Formula	Space group	System	Theory	Result	measured
Ba3Ta4O12	Im-3m	neutral oxygen-site vacancy	r2SCAN meta-GGA	net moment change per monovacancy (ΔM_vac) 0.00 μ_B	-
Ca2InThTe4	I4/mmm	-	r²SCAN+rVV10	net magnetic moment μ 0.00 μB per atom	-
HfS2	P63mc	-	r²SCAN+D4	ρ 5.83 g/cc; energy relative to the most stable decomposition products -88 meV/atom	HfS2 (hexagonal, P-3m1): density = 6.03 g/cm³ (theoretical density)
PtCu7	Fm-3m	(100) surface	r2SCAN meta-GGA	surface energy 1.80 J/m²	-
NaHf4Al3C5Sb2	P63/mmc	-	r2SCAN meta-GGA	formation energy from the elements -0.64 eV per atom	-
V3W13SnSb	I4mm	-	r2SCAN meta-GGA	net magnetic moment μ 0.00 μB per atom	-
InSn4Bi	C2/m	-	r2SCAN meta-GGA	ρ 7.87 g/cc; energy relative to the most stable decomposition products 219 meV/atom; density of states at the Fermi level 0.52 per eV per atom	-
chromium germanium carbide (Cr2GeC)	R-3m	(10-17) surface plane	r2SCAN meta-GGA	surface energy 1.57 J/m²	-
Ba16O15(O2)	R-3m	spin polarisation off	r2SCAN meta-GGA	ρ 5.88 g/cc; cohesive energy 5.12 eV per atom	-
CaLaCoNiAl4	P21/m	-	r2SCAN meta-GGA	ρ 4.44 g/cc; energy relative to the most stable decomposition products 49 meV/atom; cohesive energy 4.19 eV per atom; density of states at the Fermi level 0.50 per eV per atom	-
ScHf2Ge3	Pnma	(010) surface	r2SCAN meta-GGA	surface energy 1.31 J/m²	-
o'-phosphorus(V) oxide	-	-	r²SCAN+rVV10	energy gain upon hole self-trapping 1.09 eV; self-trapped hole level depth 2.62 eV	-
KZr2O3	P63/mmc	-	r2SCAN meta-GGA	ρ 5.51 g/cc; energy relative to the most stable decomposition products 242 meV/atom; cohesive energy 6.06 eV per atom; density of states at the Fermi level 0.32 per eV per atom	-
Na2Zr3O2N2	P-3m1	-	r²SCAN+rVV10	cell volume per atom 14.1 Å³/atom	-
Ca3Al2Hf2SiO12	I41/acd	-	an estimate of Ce³⁺'s light (r²SCAN+U ΔSCF and a learned potential's force constants, scaled to measurement)	estimated photon energy of 5d → 4f emission from trivalent cerium 2.66 eV	-
Na6Ba2SrTe6	P-3m1	-	r²SCAN+rVV10	ρ 3.98 g/cc; energy relative to the most stable decomposition products 10 meV/atom; cohesive energy 3.37 eV per atom	-
CsLa3Hf4Sb2Te2O24	P-3	-	r2SCAN meta-GGA	⟨γ⟩_Wulff 0.59 J/m²; relative area of the most exposed facet family in the Wulff construction 67 %; flatness of the equilibrium crystal shape 3.77; crystal elongation from the Wulff construction 1; ΔE_f (5 nm particle) -2.607 eV per atom	-
MgGa2Te4	I-4	-	r²SCAN with spin-orbit coupling	r2SCAN k-linear spin-splitting coefficient at the CBM 0.08 eV Å; Rashba contribution to the spin texture at the conduction band edge (r2SCAN) 0.00 %; proportion of conduction band edge spin polarization along one axis, r2SCAN meta-GGA 50 %; r2SCAN overall share of conduction-band-edge spins along a single axis 50 %; r2SCAN VBM valley splitting 0.000 meV	-
Zn4GaAl5S12(01-1) surface	P1	-	r2SCAN meta-GGA	surface energy 0.53 J/m²	-
K2HfSi3O9	P63/m	-	DFT (PBEsol)	flatness of the equilibrium crystal shape 1	-
Ca3Sn2GeTe6	P-3m1	-	HSE06+D3	calculated E_g (direct) 1.31 eV; calculated band gap with SOC 1.18 eV; ρ 5.53 g/cc; energy relative to the most stable decomposition products 69 meV/atom	-
Sc4InN5	I4/m	-	DD-RSH-CAM with spin-orbit coupling	calculated lowest direct band-to-band transition energy minus band gap in DD-RSH-CAM 0.53 eV	-
SrY4O6	Cmcm	-	r2SCAN meta-GGA	calculated band gap 0.00 eV	-
Sr4Ca3Cd4Sb4Te5(0001) surface	R-3m	-	r²SCAN+rVV10	surface energy 0.54 J/m²	-